First-principles data

compound  space group  method  remark  result  experimental value
Al2W3O12  Pbcn  PBE+D3  D3 may have made this false  highest Γ-point phonon frequency including LO-TO splitting 1032 cm-1  -
tetragonal SrC2  I4/mmm, tetragonal  r²SCAN+rVV10  -  mean atomic volume 19 A^3/atom  volume = 19.09 Å³/atom (diffraction)